According to DFT-PBEsol, the rhombohedral AgAlS₂ (10-10) surface (space group R-3m, #166) (10.1 Å thick) has a surface energy of 1.08 J/m².
According to EV93, the trigonal TiVN (11-20) surface (space group P3m1, #156) (8.7 Å thick) has a density of states within about 0.2 eV of the Fermi level of 0.601 states/eV per atom, a spin polarisation near the Fermi level of 3.76 % and a largest spin moment on one atom of 0.754 μB.
According to r2SCAN+rVV10, the hexagonal ZrCoC (10-10) surface (space group P-62m, #189) (20.6 Å thick) has a magnetic moment of 0.37 μB per atom.
At the DFT-PBEsol level, Ba_{Sr} (9-fold site) in tetragonal Sr₄Nb₃O₁₀ (space group I4/mmm, #139) (1/8 substitution) shows a density of states within about 0.4 eV of the Fermi level of 0.254 states/eV per atom.
At the PET-OMat-S (machine-learned potential) level, the (110) surface of Fe2Pt3Ni (space group P4/mmm) (5.7 Å film) shows a surface energy of 2.16 J/m².
According to DFT-r2SCAN, Ni_{Fe} (site 2 of 2) in tetragonal Fe₂CoPt₃ (space group P4/mmm, #123) (25% Ni-doped) has a density of states within about 0.4 eV of the Fermi level of 0.765 states/eV per atom, a spin polarisation near the Fermi level of -60.06 %, a net spin moment of the cell of 16.75 μB and a largest spin moment on one atom of 3.288 μB.
According to DFT-PBEsol, delafossite ScCuO2 (space group R-3m) has a theoretical widest gap near the Fermi level of 2.208 eV and a theoretical gap between filled and empty levels of 2.208 eV. As measured, it has an optical gap of 3.88 eV (3-layer polytype, powder, UV-vis absorption spectra).
According to WC, the monoclinic MgGaAs (001) surface (space group C2, #5) (22.5 Å thick) (remark: doubtful: it includes the strain energy of another functional's geometry) has a surface energy of 0.41 J/m².
At the DFT-r2SCAN level, Sb_{Sn} in rhombohedral ordered Sn₀.₂Ge₀.₂Si₀.₆ (space group R-3m, #166) (1/6 substitution) shows a lattice constant a of 4.043 Å, a lattice constant c of 49.50 Å, a mean distance from the doped site to its 4 nearest neighbours of 2.584 Å and a change in volume per atom of -0.170 %.
At the DFT-HSE06 level, the tetragonal Ta₃WMo₂ (110) surface (space group P4/mmm, #123) (6.8 Å thick) shows a theoretical band gap of 0.00 eV.
At the DFT-r2SCAN level, the monoclinic Cu₂InSi (100) surface (space group P2₁/m, #11) (7.9 Å thick) shows a surface energy of 1.16 J/m².
At the DFT-HSE06 level, the tetragonal HfTaC₂ (100) surface (space group P4/nmm, #129) (9.6 Å thick) shows a work function of 3.68 eV.
According to DFT-r2SCAN, neutral Va_{Zr} (14-fold site) in tetragonal Zr₄PtCu (space group P4/mmm, #123) (24 atoms per supercell) has a mean outward shift of the defect site's first shell of neighbours of 0.013 Å and a largest shift of a host atom of 0.261 Å.
At the DFT-r2SCAN level, the tetragonal K₃OBr (100) surface (space group P4/mbm, #127) (10.9 Å thick) shows an ionization energy of 1.55 eV.
At the PET-OMAD-S+D3(BJ) (machine-learned potential) level, the monoclinic Ga₂AlAs₃ (100) surface (space group C2, #5) (6.0 Å thick) shows a surface energy of 1.02 J/m².
According to SevenNet-0 (machine-learned potential), rhombohedral ordered TaSe₀.₂₅S₁.₇₅ (space group R3m, #160) (remark: doubtful: it includes the strain energy of another functional's geometry) has an energy of mixing from TaSe2 and TaS2 in the R-3m structure of 1.191 meV/atom.
At the DFT-r2SCAN level, the tetragonal SrScSn (100) surface (space group P4/nmm, #129) (4.8 Å thick) shows a surface energy of 0.81 J/m².
According to PBEsol+DMFT, tetragonal CuCoAs (space group P4/nmm, #129) has a largest lasting moment of a d shell in the paramagnet of 0.249 μB and a largest instantaneous moment of a d shell of 1.407 μB.
At the optPBE-vdW level, monoclinic GaAl₅As₄Sb₂ (space group Cm, #8) shows a volume of 26.0 Å³ per atom.
At the DFT-PBEsol level, the (0001) surface of Co7Ni2 (space group P-31m) (12.0 Å film) shows a density of states within about 0.2 eV of the Fermi level of 1.115 states/eV per atom, a spin polarisation near the Fermi level of -71.00 % and a largest spin moment on one atom of 1.779 μB.
At the SevenNet-l3i5 (machine-learned potential) level, rhombohedral ordered InTe₀.₄Se₀.₄S₀.₂ (space group R3m, #160) shows a shear modulus (Hill average) of 13.43 GPa, a Young's modulus (Hill average) of 35.67 GPa, an elastic constant C11 of 57.90 GPa, an elastic constant C12 of 29.70 GPa, an elastic constant C13 of 26.93 GPa and an elastic constant C33 of 37.91 GPa.
At the DFT-HSE06 level, neutral N_{Ni} in cubic W₃Ni₂N (space group P4₁32, #213) (supercell size: 24 atoms, reference: pure elements) (remark: doubtful: it includes the strain energy of another functional's geometry) shows a formation energy of 3.58 eV.
At the HSEsol level, Ba_{Gd} in Pu2C3-type Gd₂C₃ (12.5% Ba-doped) shows a density of states within about 0.4 eV of the Fermi level of 0.299 states/eV per atom, a spin polarisation near the Fermi level of -12.20 %, a net spin moment of the cell of 51.67 μB and a largest spin moment on one atom of 7.141 μB.
At the PET-MAD-S 1.6 (machine-learned potential) level, the hexagonal Au₃Ag₂Sn₃ (11-20) surface (space group P6₃/mcm, #193) (8.2 Å thick) (remark: doubtful: the cells may differ in a second way, such as a distortion that only some of them made, so their differences needn't come from the stated change) shows a surface energy of 0.59 J/m².
According to MACE-MPA-0 (machine-learned potential), PrAlH6 (space group R-3m) has a volume of 9.5 Å³ per atom.
According to DFT-HSE06, the tetragonal Nb₆VPt (100) surface (space group I4/mmm, #139) (6.8 Å thick) has a density of states within about 0.2 eV of the Fermi level of 0.904 states/eV per atom.
According to vdW-DF2, neutral Va_{Rh} (5-fold site) in tetragonal CaRh₂Al₂ (space group P4/nmm, #129) (30 atoms per supercell) has a density of states within about 0.4 eV of the Fermi level of 0.405 states/eV per atom.
According to HISS, the (001) surface of AuBiO2 (space group P21/m) (11.8 Å film) (remark: doubtful: it includes the strain energy of another functional's geometry) has a surface energy of 0.14 J/m².
According to DFT (LDA), Si substituting for N in In6NP5 (space group P3m1) (1 in 4) (remark: doubtful: it includes the strain energy of another functional's geometry) has a substitution energy of 0.35 eV.
At the SOGGA level, a two-dimensional (2D) nanosheet of AsP shows an electron affinity of 4.05 eV.
At the DFT-r2SCAN level, the orthorhombic CaNbO₃ (100) surface (space group Pnma, #62) (5.6 Å thick) shows a mean distance to the nearest neighbour of 2.005 Å, a distance between the film's outermost nuclei of 4.740 Å and a shortest distance between two atoms of 1.840 Å.
According to DFT (LDA), tetragonal NbNi (space group P4/mmm, #123) has a density of states within about 0.2 eV of the Fermi level of 0.908 states/eV per atom and a mean Fermi velocity of 4.484 10⁵ m/s.